compound  space group  case  functional  remark  result  experiment
B3 magnesium monoxide  -  -  DFT (LDA)  -  E_f -2.9 eV/atom  MgO (Fm-3m): formation enthalpy = -601.6 kJ/mol, or -3.118 eV/atom
TiNiCuLi  P4mm  -  DFT (PBE)  doubtful: the average over energy may be far from the value at the Fermi level itself, and can even change the other way  DOS within ~0.2 eV of EF 0.846 states/eV per atom  -
cinnabar mercury(II) telluride  -  -  DFT (PBE)  -  bulk modulus B0 11 GPa  HgTe (4-coordinated): bulk modulus = 42.3 GPa
tetrataenite (NiFe)  -  uniaxial strain ε = +2% along [001]  DFT (r2SCAN)  -  V/N 11 Å^3/atom  unstrained NiFe (P4/mmm): volume = 11.49 Å³/atom (diffraction)
RuIrO₄  Cmmm  (010) biaxial strain, ε = -1.6%  DFT (r2SCAN)  -  a-axis lattice constant 6.245 angstrom; cell length b 6.413 angstrom; lattice constant c 3.098 angstrom; D_calc 9.564 g/cc; mean NN distance 1.937 angstrom; maximum first-shell Ir–neighbour separation r_max 1.972 angstrom  -
GeGa₂Te₄  R3m  (0001) biaxial strain, ε = +0.8%  DFT (LDA)  doubtful  DOS within ~0.2 eV of EF 0.247 states/eV per atom  -
ordered Hf₀.₅Zr₀.₅S₂  -  ultrathin sheet, +0.75% in-plane biaxial strain  DFT (PBEsol)  -  IP 6.4 eV  -
Y2Sc3AlN6  Cm  -  DFT (PBE)  -  electron effective mass m* 0.24 m0  -
Janus SnSSe  P3m1  uniaxial strain ε = +3.6% along [11-20]  r2SCAN+D3(BJ)  -  hole effective mass (harmonic mean over directions) 0.833 m0; strain energy per atom 9.835 meV per atom; uniaxial stress (tension positive) 3.426 GPa  -
PbZnTe₂  -  ultrathin sheet, +1% in-plane biaxial strain  AM05  -  strain energy per atom 1.489 meV per atom; mean in-plane 2D stress (positive = tensile) 0.582 N/m  -
Al₄Ga₃As₇  R3m  R3m chemical order, 14% hetero-pairs  PET-OMat-S (machine-learned potential)  -  E_f -0.4 eV/atom  -
B₄P₂AsSb  Cm  -  DFT (r2SCAN)  -  S-wave velocity of the polycrystalline material 5.394 km/s; Debye temperature ΘD from the average sound velocity 736.6 K  -
silver indium ditelluride  I-42d  -  DFT (PBEsol)  -  V/N 33 Å^3/atom  volume = 33.02 Å³/atom (diffraction)
InNaO  P4/mmm  -  RPBE  -  V/N 19 Å^3/atom  -
K4NaCl5  R-3m  +2.4% biaxial strain in the (0001) plane  DFT (PBE)  -  a-axis lattice constant 4.512 angstrom; lattice constant c 53.12 angstrom; D_calc 1.897 g/cc; mean NN distance 3.133 angstrom; shortest K–neighbor distance in the first coordination shell 3.188 angstrom; maximum first-shell K–neighbour separation r_max 3.190 angstrom  -
ScGa₂AlO₆  R3  -  DFT (PBE)  -  bulk modulus B0 191 GPa  -
NaCl-type barium monoselenide  -  -  PBE+D3(BJ)  -  V/N 37 Å^3/atom  volume = 35.94 Å³/atom (diffraction)
B1 vanadium(IV) carbide  -  keeping the VN lattice  DFT (PBE)  -  DOS within ~0.2 eV of EF 0.549 states/eV per atom; average vF 4.758 10⁵ m/s; isotropic shear modulus μ (Hill approximation) 231.3 GPa; Young's modulus (Voigt–Reuss–Hill average) 566.5 GPa; stiffness matrix element C11 726.7 GPa; stiffness matrix element C12 150.5 GPa  unstrained VC (Fm-3m): shear modulus = 157 GPa (298 K); unstrained VC (cubic, Fm-3m): Young's modulus = 430 GPa
Cd2SSe  R-3m  -  WC  doubtful  DOS within ~0.2 eV of EF 0.116 states/eV per atom  -
SrSbP  P4/nmm  -  DFT (PBE)  -  V/N 29 Å^3/atom  -
ordered Hf₀.₅Zr₀.₅TaTe₄  P2/m  uniaxial strain ε = +1.2% along [010]  PBE+D3(BJ)  -  DOS within ~0.4 eV of EF 0.478 states/eV per atom; strain energy per atom 1.055 meV per atom; uniaxial stress (tension positive) 0.963 GPa  -
Sc₃V₃Bi₂  Amm2  at 1 gigapascals  DFT (PBE)  doubtful  a-axis lattice constant 4.868 angstrom; cell length b 6.183 angstrom; lattice constant c 10.50 angstrom; D_calc 7.417 g/cc; mean NN distance 2.759 angstrom; shortest Sc–neighbor distance in the first coordination shell 2.921 angstrom  -
Cs2AgInBr3Cl3  Cmmm  -  DFT (PBEsol)  -  D_calc 4.482 g/cc; mean NN distance 2.793 angstrom; a-axis lattice constant 10.68 angstrom; cell length b 10.91 angstrom; lattice constant c 10.62 angstrom  -
ordered Ba₀.₇₅Sr₀.₂₅Si₂  Cmmm  -  DFT (PBEsol)  -  DOS within ~0.4 eV of EF 0.516 states/eV per atom  -
ordered Sn₀.₂₅Si₀.₇₅C  P-43m  -  DFT (PBE)  -  electron effective mass m* 0.56 m0  -
MnSb  P63/mmc  started as P63/mmc  SevenNet-l3i5 (machine-learned potential)  -  V/N 20 Å^3/atom  volume = 21.57 Å³/atom (diffraction)
chair graphane (CH)  -  +3% [11-20]/[1-100] shear strain  PBE+D3(BJ)  -  lowest q = 0 optical phonon frequency ν_opt (minus sign if imaginary) 1122 cm^-1; average electronic part of the relative permittivity 3.500  -
BaSrHf2O6  Amm2  -1% biaxial strain in the (001) plane  mBJ  doubtful  hole effective mass (harmonic mean over directions) 1.436 m0  -
rock-salt tantalum(IV) carbide  -  (001) biaxial strain, ε = -0.8%  PET-OMAD-S (machine-learned potential)  without LO-TO splitting  highest Γ-point phonon frequency 590 cm^-1  -
quartz (silicon(IV) oxide)  P3₁21  -  RPBE  doubtful: it includes the strain energy of another functional's geometry  total-energy difference E − E_P41212 16.78 meV per atom  -
O3-sodium chromium oxide  -  -  MACE-MPA-0 (machine-learned potential)  not the ground state  V/N 11 Å^3/atom  -
La₂Ru₃Fe₃Si₄  P2/m  uniaxial strain ε = -1% along [010]  DFT (PBE)  -  DOS within ~0.4 eV of EF 0.841 states/eV per atom; spin polarization near the Fermi level -44.21 %; largest on-site spin moment 1.556 Bohr magnetons; uniaxial stress (tension positive) -1.260 GPa  -